DFT results

Bi3Sb (Pm) by DFT (PBEsol) → lattice parameter a 4.642 angstrom, unit cell dimension b 4.476 angstrom, lattice constant c 6.459 angstrom, D_calc 9.276 g/cm³, mean NN distance 3.018 angstrom, angle between the a and c axes of the conventional cell 93.05 °
cubic TiS2 (Fd-3m) by DFT (PBE) → lattice parameter a 9.820 angstrom, D_calc 3.142 g/cm³, mean NN distance 2.434 angstrom, shortest bond length from S to its first coordination sphere 2.434 angstrom, maximum distance from S to its first-shell neighbors 2.434 angstrom; vs expt.: TiS2 (P-3m1): density 3.22 g/cm³ (293 K)
LaPt2GeSi (Pmm2), +1.5% (100) biaxial strain by DFT (PBEsol) → lattice parameter a 4.261 angstrom, unit cell dimension b 4.389 angstrom, lattice constant c 10.06 angstrom, D_calc 11.12 g/cm³, mean NN distance 2.630 angstrom, shortest bond length from Si to its first coordination sphere 2.453 angstrom
HfNb2CN2 (Imm2), -1.2% uniaxial strain parallel to [010] by DFT (PBEsol) → lattice parameter a 3.139 angstrom, unit cell dimension b 4.349 angstrom, lattice constant c 9.612 angstrom, D_calc 10.23 g/cm³, mean NN distance 2.177 angstrom, shortest bond length from C to its first coordination sphere 2.177 angstrom
Na6Mn2O5 (P4_2/mnm) by PBE+U → lattice parameter a 6.188 angstrom, lattice constant c 10.97 angstrom
MgScB4 (Pmmm) by DFT (PBEsol) → lattice parameter a 3.108 angstrom, unit cell dimension b 3.500 angstrom, lattice constant c 5.318 angstrom, D_calc 3.229 g/cm³, mean NN distance 2.011 angstrom
ordered BaZr0.5Hf0.5O3 (P4/mmm) by DFT (PBEsol) → lattice parameter a 4.173 angstrom, lattice constant c 8.348 angstrom, D_calc 7.314 g/cm³, mean NN distance 2.256 angstrom
FeVO3 (R3c), -3% (0001) biaxial strain by r2SCAN meta-GGA → lattice parameter a 4.897 angstrom, lattice constant c 13.98 angstrom, D_calc 5.310 g/cm³, mean NN distance 1.922 angstrom, shortest bond length from Fe to its first coordination sphere 1.968 angstrom, maximum distance from Fe to its first-shell neighbors 2.120 angstrom
ordered W0.25Mo0.75 (P4/mmm), -0.75% (001) biaxial strain by DFT (PBEsol) → lattice parameter a 3.110 angstrom, lattice constant c 6.309 angstrom, D_calc 12.83 g/cm³, mean NN distance 2.705 angstrom, shortest bond length from W to its first coordination sphere 2.709 angstrom, maximum distance from W to its first-shell neighbors 2.709 angstrom
ordered Li0.5Na0.5Cl0.5Br0.5 (R3m), +3% (0001) biaxial strain by DFT (PBE) → lattice parameter a 4.071 angstrom, lattice constant c 19.20 angstrom, D_calc 2.627 g/cm³, mean NN distance 2.789 angstrom, shortest bond length from Cl to its first coordination sphere 2.765 angstrom, maximum distance from Cl to its first-shell neighbors 2.843 angstrom
MgZnO2 (R3m) by r2SCAN meta-GGA → lattice parameter a 3.228 angstrom, lattice constant c 15.71 angstrom, D_calc 4.277 g/cm³, mean NN distance 1.967 angstrom, shortest bond length from Zn to its first coordination sphere 1.970 angstrom, maximum distance from Zn to its first-shell neighbors 1.983 angstrom
RuCoAl2 (P4/mmm) by DFT (PBEsol) → lattice parameter a 2.911 angstrom, lattice constant c 5.802 angstrom, D_calc 7.229 g/cm³, mean NN distance 2.504 angstrom, shortest bond length from Al to its first coordination sphere 2.490 angstrom, maximum distance from Al to its first-shell neighbors 3.000 angstrom
HfWCSi (R3m), +1% uniaxial strain parallel to [1-100] by DFT (PBEsol) → lattice parameter a 3.214 angstrom, lattice constant c 18.94 angstrom, D_calc 11.90 g/cm³, mean NN distance 2.277 angstrom, shortest bond length from Si to its first coordination sphere 2.606 angstrom, maximum distance from Si to its first-shell neighbors 2.838 angstrom
ordered CdTe0.75S0.25 (Cm) by r2SCAN meta-GGA → lattice parameter a 16.71 angstrom, unit cell dimension b 4.522 angstrom, lattice constant c 7.804 angstrom, D_calc 5.502 g/cm³, mean NN distance 2.698 angstrom, angle between the a and c axes of the conventional cell 117.8 °
ordered Sc0.5Al0.5N (C2/m), +1% (001) biaxial strain by DFT (PBEsol) → lattice parameter a 10.13 angstrom, unit cell dimension b 3.055 angstrom, lattice constant c 5.239 angstrom, D_calc 4.155 g/cm³, mean NN distance 2.101 angstrom, shortest bond length from Sc to its first coordination sphere 2.122 angstrom
LiAuO (Fddd), P = 15 GPa by DFT (PBE) → lattice parameter a 7.662 angstrom, unit cell dimension b 7.620 angstrom, lattice constant c 9.343 angstrom, D_calc 10.71 g/cm³, mean NN distance 1.954 angstrom, shortest bond length from Au to its first coordination sphere 2.079 angstrom
InGaAsCl (R3m) by rev-vdW-DF2 → lattice parameter a 4.028 angstrom, lattice constant c 24.79 angstrom, D_calc 4.219 g/cm³, mean NN distance 2.616 angstrom
NbPCl (P3m1) by PBE+D3(BJ) → lattice parameter a 3.316 angstrom, lattice constant c 5.912 angstrom, D_calc 4.701 g/cm³, mean NN distance 2.494 angstrom
GaScO3 (R3c) by DFT (PBE) → lattice parameter a 5.229 angstrom, lattice constant c 13.96 angstrom, D_calc 4.902 g/cm³, mean NN distance 1.980 angstrom
CdI2-type HfSe2, P = 3 GPa by r2SCAN+D3(BJ) → lattice parameter a 3.699 angstrom, lattice constant c 5.929 angstrom, D_calc 7.953 g/cm³, mean NN distance 2.647 angstrom, shortest bond length from Se to its first coordination sphere 2.647 angstrom, maximum distance from Se to its first-shell neighbors 2.647 angstrom; vs expt.: HfSe2 (1T, P-3m1) at ambient pressure: a = 3.76 Å (single crystal, 20 K, electron diffraction in EELS spectrometer); HfSe2 (P-3m1) at ambient pressure: density 7.46 g/cm³
ordered MoSe0.25Te1.75 (Pm), +1.5% (001) biaxial strain by rev-vdW-DF2 → lattice parameter a 6.159 angstrom, unit cell dimension b 3.557 angstrom, lattice constant c 13.87 angstrom, D_calc 7.408 g/cm³, mean NN distance 2.695 angstrom, shortest bond length from Mo to its first coordination sphere 2.566 angstrom
1T-PtSe2 by PBE+D3(BJ) → lattice parameter a 3.773 angstrom, lattice constant c 4.806 angstrom, D_calc 9.894 g/cm³, mean NN distance 2.526 angstrom; vs expt.: a = 3.728, c = 5.081 Å (1T), density 9.53 g/cm³
ordered Hf0.25Ti0.75O2 (Cmmm), -1.5% uniaxial strain parallel to [010] by DFT (PBEsol) → lattice parameter a 6.542 angstrom, unit cell dimension b 6.496 angstrom, lattice constant c 6.056 angstrom, D_calc 5.809 g/cm³, mean NN distance 1.958 angstrom, shortest bond length from Ti to its first coordination sphere 1.944 angstrom
Tl2VF5 (Cmcm) by PBE+U → lattice parameter a 9.362 angstrom, unit cell dimension b 8.862 angstrom, lattice constant c 8.023 angstrom
NbMoS4 (R3m), +1.6% uniaxial strain parallel to [1-100] by PBE+D3(BJ) → lattice parameter a 3.262 angstrom, lattice constant c 35.15 angstrom, D_calc 4.926 g/cm³, mean NN distance 2.431 angstrom, shortest bond length from S to its first coordination sphere 2.412 angstrom, maximum distance from S to its first-shell neighbors 2.462 angstrom
beta-Ag2Te, +4.5% (001) biaxial strain by DFT (PBE) → lattice parameter a 8.379 angstrom, unit cell dimension b 4.734 angstrom, lattice constant c 8.774 angstrom, D_calc 7.736 g/cm³, mean NN distance 2.836 angstrom, shortest bond length from Ag to its first coordination sphere 2.799 angstrom; vs expt.: Ag2Te (monoclinic beta phase, P21/c): a = 8.162, b = 4.467, c = 8.973 Å (P21/c setting, on the paper's own axes); unstrained Ag2Te (hessite, P21/c): density 8.5 g/cm³
YInAlN3 (I4mm), at 7.5 GPa by DFT (PBEsol) → lattice parameter a 3.250 angstrom, lattice constant c 13.16 angstrom, D_calc 6.516 g/cm³, mean NN distance 2.076 angstrom, shortest bond length from In to its first coordination sphere 2.113 angstrom, maximum distance from In to its first-shell neighbors 2.422 angstrom
Tb2Co3P5 (Ibam) by DFT (PBE) → lattice parameter a 9.199 angstrom, unit cell dimension b 10.69 angstrom, lattice constant c 5.878 angstrom
Ga3NPAs (P3m1) by DFT (PBE) → lattice parameter a 3.743 angstrom, lattice constant c 9.233 angstrom, D_calc 4.879 g/cm³, mean NN distance 2.207 angstrom
vacancy-ordered double perovskite Cs2TeCl6, P = 2 GPa by DFT (PBEsol) → lattice parameter a 10.03 angstrom, D_calc 3.989 g/cm³, mean NN distance 2.757 angstrom, shortest bond length from Cl to its first coordination sphere 2.532 angstrom, maximum distance from Cl to its first-shell neighbors 2.532 angstrom, (V − V0)/V0 -11.30 %; vs expt.: Cs2TeCl6 (K2PtCl6 type (J1_1), Fm-3m) at ambient pressure: a = 10.47 Å; Cs2TeCl6 (cubic, Fm-3m) at ambient pressure: density 3.51 g/cm³
HfNb3O8 (Immm) by DFT (PBE) → lattice parameter a 6.121 angstrom, unit cell dimension b 6.871 angstrom, lattice constant c 6.970 angstrom, D_calc 6.630 g/cm³, mean NN distance 2.052 angstrom
Mn6Pt5Cu (Pmmm), -0.8% (010) biaxial strain by DFT (PBE) → lattice parameter a 2.890 angstrom, unit cell dimension b 7.035 angstrom, lattice constant c 8.695 angstrom, D_calc 12.86 g/cm³, mean NN distance 2.686 angstrom, shortest bond length from Pt to its first coordination sphere 2.673 angstrom